{"compound": "orthorhombic Sc3Al2N5(010) surface", "space_group": "Immm", "system": "8.9 Å thick", "method": "DFT (PBE)", "surface energy [J m-2]": 1.01}
{"compound": "GaBSb2", "space_group": "R3m", "system": "neutral Sb-on-B antisite, 28-atom cell", "method": "DFT (PBE)", "DOS within ~0.4 eV of E_F [states/eV per atom]": 0.118}
{"compound": "orthorhombic CsPbBr3(010) surface", "system": "9.1 Å thick", "method": "HSE06 hybrid DFT", "VBM depth below vacuum [eV]": 6.53, "measured": "CsPbBr3 (orthorhombic perovskite, Pnma): ionisation energy = 6.53 eV (film, UPS with fitted band onset)"}
{"compound": "cubic Mn3Ge", "space_group": "Pm-3m", "method": "AM05", "net magnetization [Bohr magnetons per atom]": 1.25, "measured": "Mn3Ge (D0_22, I4/mmm): saturation moment per atom = 0.23 μB (298 K, composition Mn3.4Ge)"}
{"compound": "orthorhombic Cs2TiCl4Br2(110) surface", "space_group": "Imm2", "system": "12.0 Å thick", "method": "DFT (PBEsol)", "VBM depth below vacuum [eV]": 6.15}
{"compound": "ThCr2Si2-type BaPd2As2", "space_group": "I4/mmm", "system": "(100) surface, 4.5 Å film", "method": "DFT-LDA", "DOS within ~0.2 eV of E_F [states/eV per atom]": 0.538}
{"compound": "orthorhombic HfTiO4", "space_group": "P2_12_12", "method": "DFT (PBEsol)", "volume [Å³ per atom]": 11.1}
{"compound": "orthorhombic TaW6(010) surface", "space_group": "Fmmm", "system": "11.2 Å thick", "method": "DFT (PBEsol)", "surface energy [J m-2]": 3.47}
{"compound": "triclinic SiGe", "space_group": "P1", "method": "r2SCAN meta-GGA", "mixing energy relative to Ge and Si in the R-3 structure [meV per atom]": 17.15}
{"compound": "trigonal CSi5", "space_group": "P3m1", "system": "Co_Si (site 2 of 5), 1 in every 20 substituted", "method": "r2SCAN meta-GGA", "DOS within ~0.4 eV of E_F [states/eV per atom]": 0.200}
{"compound": "trigonal CdZnS2(11-20) surface", "space_group": "P3m1", "system": "3.9 Å thick", "method": "GLLB-SC", "theoretical bandgap energy [eV]": 4.76}
{"compound": "monoclinic TaMoSe4", "space_group": "Cm", "system": "ultrathin sheet, 2L", "method": "PBE+D3(BJ)", "DOS within ~0.2 eV of E_F [states/eV per atom]": 0.595}